Computed values

formula	space group	system	theory	remark	calculated smallest direct gap [eV]	experimental value
Ca2ZnN2	I4/mmm	uniaxially strained by +2.4% along [110], zero transverse strain	HSE06@PBE	-	1.953	unstrained Ca2ZnN2 (crystalline Ca2ZnN2, I4/mmm): smallest direct gap = 1.9 eV (powder)
AlAs	-	cell parameters taken from AlP	GW (G₀W₀@PBE)	-	4.102	unstrained AlAs (cubic, F-43m): smallest direct gap = 2.95 eV
CuInSn2P4	I-4	-1.2% uniaxial deformation along [001]	PBE+rVV10L	-	0.217	-
GaAl2BN4	P3m1	-	PBE0@PBE	-	5.531	-
Hf3TiO8	Immm	-	DFT-PBEsol	-	2.591	-
Hf2GeSiO8	Pmmm	-	HSE06@PBE	-	3.096	-
Cu2InGaO4	P-3m1	-	PBE+D3(BJ)	-	0.877	-
Ge3Si	P-4m2	+1% uniaxial strain along [001]	HSE06@PBE	-	1.036	-
cubic pyrochlore Pb2Nb2O7	-	(001) biaxial strain, ε = -0.8%	HSE06@PBE	-	2.582	-
Ga6TeSe2S3	Cm	-	HSE06@PBE	-	1.684	-
β-Ge3N4	P63/m	-	HSE06@PBE	-	3.631	-
α-CsSnI3	Pm-3m	-	GW (G₀W₀@PBE)	-	0.847	-
Pb6SeS2Te3	P31m	-	DFT (LDA)	-	0.820	-
antifluorite Na2S	Fm-3m	-	GW (G₀W₀@PBE)	-	4.172	-
Pb2ZrSnO6	Cm	-	HSE06@PBE	-	3.675	-
PbSO4	-	2D slab, cell parameters taken from SnSO4	HSE06@PBE	-	6.039	-
Al2BN3	P3m1	P = 8 GPa	DFT-r2SCAN	-	5.382	-
MgZn3O4	Amm2	-	HSE06@PBE	-	2.973	Mg0.25Zn0.75O (alloy, wurtzite, P63mc): band gap = 3.8 eV (film, 300 K, optical absorption)
ScAl3B2N6	P3m1	at 4 GPa	DFT-PBEsol	-	3.031	-
wurtzite-derived MgGeN2	-	-	HSE06@PBE	-	4.287	MgGeN2 (Pna21): band gap = 4.28 eV (film, optical transmittance)
Ba3PbF8	Pm-3m	-	PBE0@PBE	-	7.989	-
HfZrO4	Pc	-	GW (G₀W₀@PBEsol)	-	5.866	-
YScGa4N6	Cm	-	DFT-PBE	-	2.644	-
Cd2Zn6SeS5Te2	Cmm2	+2% biaxial strain in the (001) plane, other dimensions held	PBE+D3	-	0.963	-
BaPbZr2O6	Pmm2	-	HSE06@PBE	-	5.093	-
La2ScInO6	P21/c	applied [010]–[001] shear of +2.25%	PBE0	-	5.753	-
Y4AlGaN6	Cm	cell parameters taken from In4AlGaN6	HSE03	-	3.075	-
MgZn2S3	P3m1	-	GW (G₀W₀@PBEsol)	-	3.517	-
SnGe3	P-6m2	(0001) biaxial strain, ε = -1%	B3PW91	doubtful	0.338	-
Li2TaNbO6	R-3	-4.5% (11-20) biaxial strain, out-of-plane dimension fixed	optB88-vdW	-	3.034	-
B4NAs3	Pmm2	-	GFN1-xTB (tight binding)	-	1.424	-
ScBN2	P3m1	-	GLLB-SC	-	4.140	-